DFT results

InGaSSe [P3m1], sheet, 1 layer by PBE+D3(BJ) -> calculated lowest direct band-gap energy E_dir 1.365 eV
Sb2S3 [Pnma], nanosheet, 1L by PBE+D3 -> calculated lowest direct band-gap energy E_dir 1.307 eV [expt.: bulk Sb2S3 (Pnma): smallest direct gap = 1.72 eV (single crystal, optical absorption)]
Cd4MgSSe4(100) surface [Imm2], 6.4 Å thick by PBE+D3 -> calculated lowest direct band-gap energy E_dir 1.727 eV
GaInPAs(010) surface [Cm], 6.2 Å thick by HSE06@PBE -> calculated lowest direct band-gap energy E_dir 1.416 eV
α-LiAlO2 [R-3m], (11-20) surface, 8.5 Å film by revPBE -> calculated lowest direct band-gap energy E_dir 3.669 eV
alpha-quartz SiO2(0001) surface, 9.2 Å thick by PBE0@PBE -> calculated lowest direct band-gap energy E_dir 6.309 eV [expt.: bulk SiO2 (P42/mnm): optical gap = 8.75 eV (single crystal, 290 K, optical absorption threshold)]
Ca2SbCl(11-20) surface [P3m1], 9.2 Å thick by PBEsol -> calculated lowest direct band-gap energy E_dir 1.291 eV
SnSi2CGe2 [Imm2], (100) surface, 3.6 Å film by PBEsol -> calculated lowest direct band-gap energy E_dir 0.794 eV
CuNaSe [P4/nmm] by revPBE -> calculated lowest direct band-gap energy E_dir 0.210 eV
AlSc5N6(100) surface [C2/m], 20.1 Å thick by PBE (remark: doubtful: the gap is so narrow that the bands may be crossed or inverted) -> calculated lowest direct band-gap energy E_dir 0.105 eV
Mg2Cd2Se3Te [P3m1], (11-20) surface, 11.0 Å film by RPBE -> calculated lowest direct band-gap energy E_dir 1.970 eV
3R-InCuO2(11-20) surface, 6.6 Å thick by r²SCANh -> calculated lowest direct band-gap energy E_dir 1.284 eV
ZnCdSSe(11-20) surface [P3m1], 6.2 Å thick by PBE -> calculated lowest direct band-gap energy E_dir 2.033 eV [expt.: Cd0.5Zn0.5S0.5Se0.5 (wurtzite, P63mc): band gap = 2.45 eV (film, 300 K, optical transmission)]
gray tin (Sn), (111) face, 15.1 Å film with H-terminated surfaces by revPBE+D3(BJ) (remark: doubtful: the gap is so narrow that the bands may be crossed or inverted) -> calculated lowest direct band-gap energy E_dir 0.015 eV [expt.: bulk Sn (Fd-3m): band gap = 0 eV (at an unstated temperature)]
Ge4SSe3 [Pmc21], sheet, 2 layers by optB88-vdW -> calculated lowest direct band-gap energy E_dir 1.219 eV
CuAgS(100) surface [Cmcm], 7.8 Å thick by PBE -> calculated lowest direct band-gap energy E_dir 1.636 eV [expt.: bulk CuAgS (room-temperature orthorhombic (beta), Cmc21): band gap = 1.25 eV (powder, 300 K, diffuse reflectance)]
Al5GaN6, (10-10) film, about 9 Å thick ({11-20} on the underlying hexagonal axes), with In for the outermost Al by HSE06@PBE -> calculated lowest direct band-gap energy E_dir 2.166 eV
MgGeN2(11-20) surface [P3m1], 6.4 Å thick by SCAN -> calculated lowest direct band-gap energy E_dir 1.316 eV [expt.: MgGeN2 (Pna21): band gap = 4.28 eV (film, optical transmittance)]
Sn2F3I [Cmcm] by r2SCAN -> calculated lowest direct band-gap energy E_dir 2.822 eV
Ag2ZnSnO4 [C2/m], (010) surface, 8.0 Å film by LDA (remark: doubtful: the gap is so narrow that the bands may be crossed or inverted) -> calculated lowest direct band-gap energy E_dir 0.136 eV
PbS [P63mc] by revPBE -> calculated lowest direct band-gap energy E_dir 1.060 eV [expt.: PbS (rocksalt, Fm-3m): smallest direct gap = 0.41 eV (300 K, direct)]
α-GeS, nanosheet, number of layers: 3 by HSE06@PBE -> calculated lowest direct band-gap energy E_dir 1.983 eV [expt.: bulk GeS (Pnma): smallest direct gap = 1.7 eV (single crystal, 20 K, photoreflectance)]
Ag2GeS3 [Cmc21] by HSE06@PBE -> calculated lowest direct band-gap energy E_dir 1.526 eV [expt.: smallest direct gap = 2.13 eV (powder, UV-vis diffuse reflectance)]
Al2BAs3(11-20) surface [P3m1], 7.6 Å thick by HSE06@PBE -> calculated lowest direct band-gap energy E_dir 1.560 eV